Calculated properties

[r²SCAN] delta-TaNi3, -1% strain applied along the [100] axis: lattice constant a = 4.169 Å, lattice constant b = 5.073 Å, lattice constant c = 4.526 Å, density = 12.39 g/cm³, mean distance to the nearest neighbour = 2.510 Å, shortest distance from Ni to its first shell of neighbours = 2.499 Å [measured: TaNi3 (Pmmn): a = 4.25, b = 5.114, c = 4.542 Å (diffraction, on the paper's own axes)]
[rVV10] C6H6Br2N2O (P-1) (remark: doubtful): electron effective mass = 3.60 m_e
[optB88-vdW] Pt5AgSi (No. 123): volume = 16.2 Å³/atom
[GGA-PBEsol] In2Ga2ZnCuO8 (No. 6), +1% strain applied along the [010] axis: calculated band gap = 0.00 eV
[MACE-MPA-0 (machine-learned potential)] Zr2WAu (No. 123): volume = 19.3 Å³/atom
[r²SCAN] MgGa2Te4 (No. 97), under 4 GPa pressure: density of states within about 0.2 eV of the Fermi level = 0.061 states/eV per atom
[GGA-PBEsol] Cr2FeCo9N3 (P-3m1): formation energy = 0.01 eV/atom
[HSE06@PBE] Rb2Pt3S4 (No. 69): calculated band gap = 2.40 eV
[GGA-PBEsol] PtAu15 (No. 187): formation energy = 0.02 eV/atom
[HSE06+D3] As2S3 (No. 2), +0.5% strain applied along the [010] axis: volume = 25.8 Å³/atom [measured: unstrained As2S3 (P-1): volume 24.42 Å³/atom (diffraction)]
[GGA-PBEsol] Ca2Pt2Al (Immm), +1.5% uniaxial strain along [001], other dimensions held: calculated band gap = 0.00 eV
[r²SCAN] AgC2N3 (No. 62): volume = 14.5 Å³/atom [measured: volume 14.53 Å³/atom (diffraction)]
[LDA] BiS (P-3m1) (remark: doubtful): density of states within about 0.4 eV of the Fermi level = 0.152 states/eV per atom
[GGA-PBEsol] Ru3Pt (No. 139): calculated band gap = 0.00 eV
[HSE] ScNi2TaO6 (No. 146): calculated band gap = 4.72 eV
[r²SCAN] Mg3Y2Lu2Co2 (No. 6): density of states within about 0.4 eV of the Fermi level = 0.818 states/eV per atom, energy relative to the P2/m order = -7.243 meV/atom
[HSE] CuV2O6 (No. 2), (001) in-plane biaxial strain of -2.4%: calculated band gap = 3.46 eV
[GGA-PBEsol] Hf3PdCu2Zn3 (No. 189): density = 11.40 g/cm³, mean distance to the nearest neighbour = 2.620 Å, lattice constant a = 7.150 Å, mean distance from the Pd site to its 9 nearest neighbours = 2.656 Å
[WC] AuPbBi (P3m1): density of states within about 0.2 eV of the Fermi level = 0.441 states/eV per atom, mean Fermi velocity = 8.670 10⁵ m/s
[r2SCAN+D3(BJ)] CH3N3O2Se (P-1), at 2 GPa: lowest optical phonon at the zone centre (negative if imaginary) = 53.63 cm⁻¹
[vdW-DF-C09] Ta2GaC MAX phase: density of states within about 0.2 eV of the Fermi level = 0.386 states/eV per atom
[r²SCAN] LuBiO4 (No. 14): hole mass (harmonic mean over directions) = 3.150 m_e
[r²SCAN] InGaPAs (No. 8): shortest distance from In to its first shell of neighbours = 2.508 Å, longest distance from In to its first shell of neighbours = 2.634 Å
[LDA] In2Al2PSb3 (No. 115): calculated band gap = 0.26 eV
[r²SCAN] Ga3Al3P4N2 (No. 156): formation energy = -0.54 eV/atom
[SevenNet-0 (machine-learned potential)] RuCoAg2Al6 (No. 156): formation energy = -0.35 eV/atom
[LDA (VWN)] CaSnS2 (No. 123) (remark: doubtful: it includes the strain energy of another functional's geometry): energy relative to the P21/m structure = -21.27 meV/atom
[AM05] RhCu5 (No. 123): density of states within about 0.2 eV of the Fermi level = 0.681 states/eV per atom
[r²SCAN] ordered Hf0.75Zr0.25O2 (No. 166), under 5 GPa pressure: lattice constant a = 3.549 Å, lattice constant c = 34.77 Å, density = 9.915 g/cm³, mean distance to the nearest neighbour = 2.165 Å, shortest distance from Hf to its first shell of neighbours = 2.161 Å, longest distance from Hf to its first shell of neighbours = 2.171 Å
[HSE06+D3] C4H10N4S2 (No. 2), under 4 GPa pressure (remark: doubtful): hole mass (harmonic mean over directions) = 1.909 m_e
[r²SCAN] Pb2O3 (No. 14): volume = 15.7 Å³/atom [measured: volume 15.28 Å³/atom (diffraction)]
[PET-OMAD-S (machine-learned potential)] MoNbAs3 (No. 12), (100) in-plane biaxial strain of -1.6%: energy relative to the unstrained cell = 5.900 meV/atom, mean in-plane stress, positive in tension = -3.521 GPa